Computed values

Calculations on the lithium indium oxide LiInO2 (space group I41/amd) (-1.2% (001) biaxial strain) with HSE06@PBE yield a theoretical minimum direct band gap of 4.081 eV.
Calculations on cubic AlN (space group F-43m) (+2% [001] uniaxial strain, lateral dimensions fixed) with GW (G₀W₀@PBE) yield a theoretical minimum direct band gap of 5.182 eV. In the lab, AlN (F-43m) shows a smallest direct gap of 5.93 eV (film, spectroscopic ellipsometry).
With GW (G₀W₀@PBE), we obtain for h-BN a theoretical minimum direct band gap of 4.962 eV. Experimentally, BN (hexagonal (layered), P63/mmc) has a smallest direct gap of 6.42 eV (film, 300 K, photocurrent excitation spectroscopy).
With PBE, we obtain for ζ-Nb2O5 (+2% axial strain in the [010] direction) a theoretical minimum direct band gap of 2.688 eV. When unstrained Nb2O5 (orthorhombic T-phase, Pbam) is measured, the band gap is 3.42 eV (powder, UV-vis spectroscopy).
With PBE+D3(BJ), we obtain for AuCuI2 (space group R3m) (at 1.5 GPa) a theoretical minimum direct band gap of 0.320 eV.
Calculations on Ga3PAs2 (space group I-4m2) with GW (G₀W₀@PBE) yield a theoretical minimum direct band gap of 1.747 eV.
Calculations on a sheet of Sb4SeTe5 with GLLB-SC yield a theoretical minimum direct band gap of 1.355 eV.
With LDA (VWN), we obtain for zinc-blende AlP (space group F-43m) a theoretical minimum direct band gap of 3.015 eV. Experimentally, it has a smallest direct gap of 3.63 eV (zincblende, 4 K, optical).
Calculations on InGaPAs (space group P3m1) (-2% axial strain in the [0001] direction) with HSE06@PBE yield a theoretical minimum direct band gap of 0.870 eV.
With WC, we obtain for LuInGa2O6 (space group P-3m1) (-2% biaxial strain in the (0001) plane) a theoretical minimum direct band gap of 1.786 eV.
Calculations on a sheet of SnS2 (-0.8% uniaxial strain along a shortest lattice vector) with WC yield a theoretical minimum direct band gap of 1.802 eV.
With mBJ, we obtain for the zinc platinum oxide ZnPtO3 (space group Cmcm) (P = 6 GPa) a theoretical minimum direct band gap of 2.621 eV.
Calculations on the magnesium zinc cadmium oxide MgZn3Cd2O6 (space group Cm) with HSE06@PBE yield a theoretical minimum direct band gap of 2.094 eV.
Calculations on ordered Sc0.5In0.5N (space group R-3m) (+0.5% (0001) biaxial strain) with PBE yield a theoretical minimum direct band gap of 1.364 eV.
With r2SCAN, we obtain for the magnesium lead oxide MgPbO2 (space group P4mm) a theoretical minimum direct band gap of 2.417 eV.
With PBEsol, we obtain for SiWO5 (space group I4mm) (at 20 GPa) a theoretical minimum direct band gap of 2.050 eV.